compound	symmetry	case	functional	remark	result	measured
Na2HgCl2Br2	C2	-	DFT-PBEsol	-	average volume per atom 27.9 A^3/atom	-
Ni2CuPb	I4/mmm	-	DFT-HSE06	-	lowest zone-centre optic mode frequency (negative when imaginary) 119.0 cm⁻¹	-
Ga2AlSb3	P63mc	-	DFT-PBEsol	-	calculated band gap 0.21 eV	-
Ag2CaPbBr6	R3	at the lattice parameters of Na2CaPbBr6	DFT-HSE06	-	calculated band gap 3.94 eV	-
Sr3FeCu2O6	C2/m	-	PET-OMat-S (machine-learned potential)	-	G_Hill 61.76 GPa; VRH-averaged elastic modulus E 153.9 GPa; isotropic Poisson ratio (VRH) 0.246; longitudinal sound velocity vl (polycrystalline) 5.792 km s⁻¹; speed of sound (shear waves, polycrystal) 3.360 km s⁻¹; Debye temperature from elastic wave velocities 463.9 K	-
Hf2Se3Te	P3m1	-0.75% axial strain in the [1-100] direction	r²SCAN+D3(BJ)	-	length of lattice vector a 3.780 Å; length of lattice vector c 12.76 Å; volumetric mass density 7.551 g cm⁻³; average distance from each atom to its closest neighbor 2.696 Å; distance from tellurium to the closest atom in its first coordination shell 2.867 Å; longest Te–neighbour distance in the first coordination sphere 2.874 Å	-
2H-SiC	P63mc	-1.2% uniaxial strain along [1-100]	Tersoff (force field)	-	E_strain 2.125 meV/atom; uniaxial stress (+ tensile, − compressive) -5.483 GPa	-
TiGaSb	P4/nmm	-	DFT-r2SCAN	-	length of lattice vector a 3.772 Å; length of lattice vector c 8.119 Å; volumetric mass density 6.879 g cm⁻³; average distance from each atom to its closest neighbor 2.745 Å; mean Ti–neighbor distance (9 nearest neighbors) 2.843 Å	-
HfSe3	P21/m	ε_biax = -0.5% in the (001) plane	r²SCAN+D3(BJ)	-	calculated band gap 0.45 eV	unstrained HfSe3 (P21/m): band gap = 1.02 eV
wolframite-type ScTaO4	P2/c	-	DFT-r2SCAN	-	lowest zone-centre optic mode frequency (negative when imaginary) 115.6 cm⁻¹	-
RhGeO4	Cmmm	-	TPSS	doubtful: it includes the strain energy of another functional's geometry	formation energy per atom -1.19 eV per atom	-
Ag3AsS2Te2	C2	at the lattice parameters of Ag3SbS2Te2	DFT-PBEsol	without LO-TO splitting	ω_max(Γ) 298 cm⁻¹	-
NbRh2Cu	P4/mmm	-	DFT (LDA)	-	average volume per atom 13.6 A^3/atom	-
SrNiSeO6	P312	-	DFT-PBEsol	-	B0 116 GPa	-
Cr3MnAl2	P4mm	-	MACE-MPA-0 (machine-learned potential)	-	formation energy per atom -0.19 eV per atom	-
BaSrV2O7	C2	-	r²SCAN+D3(BJ)	-	static dielectric constant 9.5	-
MnRuAs4	P2/m	-	PBEsol+SOC	-	net magnetization 0.17 μ_B/atom	-
BaCa2Bi2	P-3m1	-	DFT-r2SCAN	-	formation energy per atom -1.14 eV per atom	-
Ba2AgAs	Fm-3m	-	HLE16	-	directionally averaged hole effective mass (harmonic mean) 0.362 m_0	-
La4Ag3Zn	P4/mmm	at 2 GPa	vdW-DF3-opt2	-	average volume per atom 25.8 A^3/atom	-
K2CaSnO4	P2/m	-	mBEEF	doubtful	directionally averaged hole effective mass (harmonic mean) 1.533 m_0	-
SrLaNO	R3m	-	DFT-PBEsol	-	Debye temperature from elastic wave velocities 377.0 K	-
ZnSn2	C2/m	-	optB86b-vdW	-	density of states within about 0.2 eV of the Fermi energy 0.489 states/eV per atom; Fermi-surface average of vF 11.00 10⁵ m/s	-
Ca2Cu2AsSb	P-6m2	ε_biax = +1.2% in the (10-10) plane	DFT-r2SCAN	-	density of states within about 0.2 eV of the Fermi energy 0.144 states/eV per atom; E_strain 2.390 meV/atom; mean in-plane normal stress in the tension-positive convention 1.441 GPa	-